LDA run on orthorhombic F in Fmmm, at 3 GPa finished: lowest optical phonon at the zone centre (negative if imaginary) = -79.51 cm⁻¹
PET-MAD-S 1.6+D3(BJ) (machine-learned potential) run on tetragonal HgLiFrS2 in I-4m2 finished: elastic constant C44 = 17.85 GPa, Poisson's ratio (Hill average) = 0.221, longitudinal speed of sound in a polycrystal = 2.942 km/s, transverse speed of sound in a polycrystal = 1.760 km/s, elastic Debye temperature = 193.8 K
HSE06 run on YPtPdIn in F-43m finished: calculated band gap = 0.00 eV
PET-MAD-S 1.6 (machine-learned potential) run on rhombohedral Lu2SbTe in R3m finished: volume = 27.7 Å³ per atom
GGA-PBEsol run on hexagonal LiIrNb in P-62m finished: shear modulus (Hill average) = 56.18 GPa, Young's modulus (Hill average) = 152.6 GPa, elastic constant C11 = 271.7 GPa, elastic constant C12 = 137.7 GPa, elastic constant C13 = 118.5 GPa, elastic constant C33 = 320.5 GPa
HSE06 run on orthorhombic ordered In0.2Al0.8P0.2As0.8 in Imm2 finished: calculated smallest direct gap = 1.980 eV
r²SCAN run on Co2Ni2GeSi in P4mm, on the lattice of Pd2Ni2GeSi finished: magnetic moment = 0.32 μB per atom
vdW-DF3-opt1 run on monoclinic BiLaRb2Te4 in P2/m finished: formation energy = -1.08 eV per atom
OFR2 run on monoclinic Pb2Hf in P21/m finished: volume = 24.4 Å³ per atom
optB88-vdW run on cubic SrNaAs in F-43m finished: volume = 31.1 Å³ per atom; vs experiment: SrNaAs (P-62m): volume 27.04 Å³/atom (diffraction)
r2SCAN+SOC run on Sr2SnPbSi in Pm, +2.4% biaxial strain in the (010) plane finished: volume = 32.3 Å³ per atom
GGA-PBEsol run on hexagonal NiFeP in P-62m finished: density of states within about 0.2 eV of the Fermi level = 0.618 states/eV per atom, spin polarisation near the Fermi level = -70.05 %, largest spin moment on one atom = 1.298 μB
MS-PBEl run on monoclinic ordered CaHf0.5Zr0.5N2 in P2/m finished: hole mass (harmonic mean over directions) = 0.400 m_e
HSE06 run on tetragonal CuHf in P4/nmm, on the lattice of HfPd finished: calculated band gap = 0.00 eV
r2SCAN+SOC run on rhombohedral ordered Mg0.25Zn0.75S0.5Te0.5 in R3m finished: electron effective mass = 0.18 electron masses
PBEsol+D3(BJ) run on tetragonal Al2BaTe4 in P4/nbm finished: formation energy = -0.86 eV per atom